Simulation summary

Q: What does r2SCAN+D3(BJ) give for the (10-11) face of La4Ga2Al intermetallic (R-3m, rhombohedral) (8.8 Å film)?
A: The γ_surf is 1.01 J m⁻².

Task: estimate the r²SCAN result for a substitutional zinc impurity at the aluminum site (site 1 of 3) in InAl5 intermetallic (P4/mmm, tetragonal) (1 in 20) (remark: doubtful: the k-mesh, or the interpolation on it, may be too coarse).
Answer: DOS within ~0.4 eV of E_F 0.364 states/eV per atom

Q: What does r2SCAN+rVV10 give for the (100) face of TaFeSi (tantalum iron silicide) (Pnma, orthorhombic) (6.1 Å film)?
A: The DOS within ~0.2 eV of E_F is 0.685 states/eV per atom, the spin polarization near E_F is 2.33 % and the max. atomic spin moment m_s is 2.865 μB.

Q: What does r²SCAN give for a substitutional silver impurity at the iridium site in IrGe4 (iridium germanide) (P3_121, trigonal) (1 in 6)?
A: The lattice parameter a is 6.255 Å, the lattice parameter c is 7.871 Å, the doped-site bond distance d_avg, averaged over the 8 nearest neighbours is 2.694 Å and the relative change in volume per atom is 1.492 %.

Task: estimate the LDA result for Re substituting for Pb in PbO (P4/nmm) (1 in 16) (remark: doubtful: the moment doesn't fit the electron count, so bands are partly filled on this k-mesh).
Answer: total magnetization of the cell 2.852 μB and max. atomic spin moment m_s 1.564 μB

Q: What does HSE06 give for a neutral W vacancy (site 3 of 6) in ZrTaW14 (Cmmm) (32-atom cell)?
A: The DOS within ~0.4 eV of E_F is 0.398 states/eV per atom.

Q: What does PET-OMat-S (machine-learned potential) give for a neutral titanium-on-zirconium antisite defect in HfZrTi2As2 (hafnium zirconium titanium arsenide) (I4mm, tetragonal) (30-atom cell, from the pure elements)?
A: The formation energy is 0.57 eV.

Task: estimate the PBEsol result for Ti2Sn (P63/mmc).
Answer: cell volume per atom 17.7 A^3/atom
As measured, it has a volume of 17.81 Å³/atom (diffraction).

Task: estimate the HSE06+D3(BJ) result for Hf5S6Se2Te2 (Cm, monoclinic).
Answer: computed max. energy gap near E_F 0.630 eV and computed occupied-unoccupied gap 0.630 eV

Task: estimate the HSE06 result for PrAsO4 (I4_1/a, tetragonal).
Answer: max. atomic spin moment m_s 1.889 μB

Task: estimate the TASK result for neutral interstitial hydrogen in K2MgCl2I2 (I4/mmm, tetragonal) (35-atom cell).
Answer: computed max. energy gap near E_F 3.443 eV and computed occupied-unoccupied gap 3.443 eV

Q: What does HSE06 give for the (111) face of Pd6Zn2B (palladium zinc boride) (Fm-3m, cubic) (9.1 Å film) (remark: doubtful)?
A: The DOS within ~0.2 eV of E_F is 0.182 states/eV per atom.

Task: estimate the LDA result for MoVS4 (molybdenum vanadium sulfide) (Cm, monoclinic).
Answer: DOS within ~0.2 eV of E_F 0.543 states/eV per atom

Q: What does r²SCAN give for the (010) face of La2RhGa intermetallic (P2_1/m, monoclinic) (5.9 Å film)?
A: The work function φ is 2.75 eV.

Task: estimate the LDA result for the (10-10) face of Pt2PdSn6 intermetallic (P-3m1, trigonal) (3.9 Å film).
Answer: computed energy gap 0.00 eV

Q: What does HSE06 give for Cu substituting for Zn (next to 4 Se) in Zn4SSe3 (P-4m2) (1 in 16) (remark: doubtful)?
A: The total magnetization of the cell is 1 μB and the max. atomic spin moment m_s is 0.261 μB.

Q: What does PBEsol give for the (110) face of Cs2NaCrF6 (cesium sodium chromium fluoride) (Fm-3m, cubic) (6.1 Å film)?
A: The computed energy gap is 1.95 eV.

Q: What does r²SCAN give for a neutral aluminum vacancy defect (site 3 of 3) in MgLa3Al2 intermetallic (P-3m1, trigonal) (48-atom cell, from the pure elements)?
A: The formation energy is 1.60 eV.

Q: What does r²SCAN give for the (100) face of CeRu2P2 (cerium ruthenium phosphide) (I4/mmm, tetragonal) (4.0 Å film)?
A: The DOS within ~0.2 eV of E_F is 0.859 states/eV per atom.

Q: What does PBEsol give for the (110) face of Pt2Ni3Al5 intermetallic (P2/m, monoclinic) (8.2 Å film)?
A: The work function φ is 4.60 eV.

Q: What does HSE06 give for a neutral sulfur-on-platinum antisite defect (next to 1 S and 5 Se) in a sheet of Pt2SSe3 (24-atom cell)?
A: The computed max. energy gap near E_F is 1.543 eV and the computed occupied-unoccupied gap is 1.543 eV.

Q: What does r²SCAN give for Sr2Pd2Si3Ge3 (C2, monoclinic)?
A: The DOS within ~0.4 eV of E_F is 0.326 states/eV per atom and the energy of mixing ΔE_mix (reference states: SrPdSi3 and SrPdGe3, both in space group I4mm) is 6.106 meV per atom.

Q: What does PBEsol give for K2LiRhF6 (Fm-3m)?
A: The bulk modulus B is 53 GPa.

Task: estimate the PBEsol result for Sn2Ge2S6SeTe (Cm, monoclinic).
Answer: energy of mixing ΔE_mix (reference states: Sn4S6SeTe and Ge4S6SeTe, both in space group R3m) 11.15 meV per atom